Computed values

PBEsol+U run on Gd3 O12 Sc3 Te1 (R3) finished: orientationally averaged effective hole mass (harmonic average) = 2.040 m_e, highest spin magnetic moment among all atomic sites = 6.846 Bohr magnetons
DFT (r2SCAN) run on Rb3 S2 Se2 Ta1 (Fmm2) finished: orientationally averaged effective hole mass (harmonic average) = 1.426 m_e
SevenNet-0+D3(BJ) (machine-learned potential) run on As1 H2 O6 P1 Zr1 (P3) finished: volume per atom = 13 Å³/atom
MS1 run on zircon-type ZrSiO₄ finished: volume per atom = 11 Å³/atom; vs measured: volume = 10.91 Å³/atom (diffraction)
DFT (r2SCAN) run on Heusler MnRh2Ge (Fm-3m) finished: DOS within ~0.2 eV of E_F = 0.293 states/eV per atom, average Fermi velocity = 5.766 10⁵ m/s, spin polarization near the Fermi level = 71.45 %, highest spin magnetic moment among all atomic sites = 3.955 Bohr magnetons
MACE-MPA-0 (machine-learned potential) run on B2 Co2 Hf1 (I4/mmm) finished: bulk modulus B_0 = 254 GPa
DFT (PBEsol) run on Mg1 S3 Se3 Zn5 (P3m1) finished: lowest zone-center optical phonon frequency (negative if imaginary) = 30.69 cm⁻¹
DFT (PBEsol) run on Ca4 S3 Se1 (P4/mmm), under an applied pressure of 0.5 GPa finished: lowest zone-center optical phonon frequency (negative if imaginary) = 73.31 cm⁻¹, mean high-frequency relative permittivity = 5.391, n_avg (long-wavelength limit, mean over directions) = 2.322, Δn (n_e − n_o) = -0.004